Computed values

Compound  Symmetry  System  expt.  Method  Result
PbCdCs2I6  Fm-3m  -  -  PET-MAD-S 1.6 (machine-learned potential)  V/N 46.4 Å³ per atom
AlGa2YN4  Pm  -  -  DFT-LDA  electron effective mass m* 0.20 m_e
Zn3S2Te  P3m1  -  -  DFT-LDA  elastic stiffness coefficient c13 52.00 GPa; elastic stiffness coefficient c33 139.5 GPa; elastic stiffness coefficient c44 22.93 GPa; Poisson's ratio (Hill) 0.340; longitudinal sound velocity vl (polycrystalline) 4.817 km/s; transverse sound velocity vt of the polycrystalline aggregate 2.371 km/s
Ga3In5Se5S3  Pm  (001)-plane biaxial strain: +3%  -  r2SCAN+D3(BJ)  lattice parameter along the a axis 6.912 angstrom; b-axis lattice constant 3.964 angstrom; c-axis length 16.05 angstrom; mass per unit volume 4.813 g/cm3; ⟨dNN⟩ 2.518 angstrom; shortest Ga–X distance (X in the first shell) 2.371 angstrom
MnCrSi2  P21  uniaxially strained by +3% along [010]  -  SevenNet-l3i5 (machine-learned potential)  elastic strain energy 6.295 meV/atom; axial stress under uniaxial loading (tensile positive) 5.615 GPa
VOS  Pmn21  -  -  DFT (PBEsol)  mass per unit volume 4.148 g/cm3; ⟨dNN⟩ 1.978 angstrom; lattice parameter along the a axis 2.964 angstrom; b-axis lattice constant 5.381 angstrom; c-axis length 4.970 angstrom; S-site bond length averaged over the 2 nearest neighbours 2.251 angstrom
Ni4RuSi10  R-3m  -  -  DFT (PBEsol)  formation energy -0.44 eV atom⁻¹
Pd5Pt3Ge8  Pm  -  -  MACE-MPA-0 (machine-learned potential)  B0 123 GPa
Ge2SiC  P3m1  under an applied pressure of 4 GPa  -  DFT-LDA  V/N 16.6 Å³ per atom
HfMoO5  C2/m  -2.4% uniaxial strain along [100]  -  DFT (PBEsol)  elastic strain energy 3.387 meV/atom; axial stress under uniaxial loading (tensile positive) -2.219 GPa
WSSe  -  ultrathin sheet, biaxial in-plane strain ε = +1%  -  r2SCAN meta-GGA  hole effective mass (harmonic mean over directions) 2.108 m_e; elastic strain energy 3.093 meV/atom; mean normal membrane stress (tension positive) 1.663 N/m
ScGaAl2N4  P-42m  -0.8% biaxial strain in the (001) plane  -  DFT (PBEsol)  strain along the (001) plane normal 0.970 %
clinopyroxene MgGeO3  C2/c  at 6 GPa  -  PBEsol+D3(BJ)  electron effective mass m* 0.35 m_e
Pb2SeTe  Pmc21  -1.5% biaxial strain in the (100) plane  -  DFT (PBEsol)  mean biaxial stress (tension positive) -1.095 GPa
Ga2Hg2SSe3  P3m1  -  -  PBE+D3(BJ)  formation energy -0.17 eV atom⁻¹
α-SnO  -  -  -  DFT-LDA  lowest optical phonon frequency at Γ (imaginary shown as negative) 115.9 1/cm
Hf2Si3C5  P3m1  -  -  r2SCAN meta-GGA  lattice parameter along the a axis 3.268 angstrom; c-axis length 13.54 angstrom; mass per unit volume 6.648 g/cm3; ⟨dNN⟩ 1.952 angstrom
NbTaHf2C4  Cmmm  -  -  DFT (PBEsol)  mass per unit volume 12.22 g/cm3; ⟨dNN⟩ 2.251 angstrom
Co10Pt5Ni  Pm  -  -  PET-OMat-S (machine-learned potential)  B0 165 GPa
BiTeCl  -  ultrathin sheet  -  PBE+D3  lowest optical phonon frequency at Γ (imaginary shown as negative) 97.28 1/cm
Cu10ScSr  P6/mmm  uniaxially strained by +1.5% along [0001]  -  DFT (PBE)  V/N 15.4 Å³ per atom
zinc-blende BP  F-43m  -  band gap = 2.1 eV  GW (G₀W₀@LDA)  calculated electronic band gap 2.03 eV
ZrHfCo4Si4  Cmmm  [010], [100] shear strain component = +1.8%  -  PET-OMat-S (machine-learned potential)  elastic strain energy 1.440 meV/atom; shearing stress (τ) 1.885 GPa
AuPdCo2Ge4  Pm  -  -  DFT (PBE)  Au-site bond length averaged over the 10 nearest neighbours 2.741 angstrom